Computed values

r2SCAN+U run on rutile MoO2 [P42/mnm] finished: largest atomic moment = 1.24 μB, magnetisation = 0.67 T, size of the spin polarisation at Fermi level = 100 %, lead of parallel spins over the best other order = 95.5 meV per magnetic atom
r2SCAN run on Pu2C3-type La₂C₃ finished: volume = 17.2 Å³/atom; vs observed: volume 17.14 Å³/atom (diffraction)
r2SCAN+rVV10 run on manganese telluride MnTe₂ [Pnnm, #58] finished: spin polarisation of a current along its best direction = 29 %, largest altermagnetic splitting = 0.53 eV, mean altermagnetic splitting = 0.087 eV, lead of the best altermagnetic order over the best other = 35.5 meV per magnetic atom
the filling of voids (a learned potential's choice of filling) run on copper nickel manganese oxide CuNiMn₃O₈ [R3m, #160], element: Li finished: Li atoms taken up per formula unit = 1
HSE06+D3 run on potassium bismuth technetium oxide KBiTc₂O₆ [R3, #146] finished: energy of formation = -1.51 eV/atom
r2SCAN run on KPtO(BO₃) [P2₁/m, #11] finished: energy of formation = -1.61 eV/atom
PBE run on EuNi2Si2 [I4/mmm] finished: volume = 15.8 Å³/atom
vdW-DF3-opt2 run on K₃Sn₂HO₃ [P3̄m1, #164] finished: energy of formation = -1.22 eV/atom
r2SCAN+U run on iron titanium oxide FeTiO₃ [Cc, #9] finished: largest altermagnetic splitting = 0.07 eV, mean altermagnetic splitting = 0.019 eV, lead of the best altermagnetic order over the best other = 1.7 meV per magnetic atom
HSE06 run on BaMgF4 [Cmc21] finished: volume = 14.8 Å³/atom; vs observed: volume 14.53 Å³/atom (250 K, diffraction)
PBE run on Li3HS [Pm-3m] finished: bulk modulus = 44 GPa
r2SCAN run on YRhPtSnSi [P4/nmm, #129] finished: density = 9.49 g/cm³, cohesive energy = 5.70 eV/atom, states at Fermi level = 0.353 per eV per atom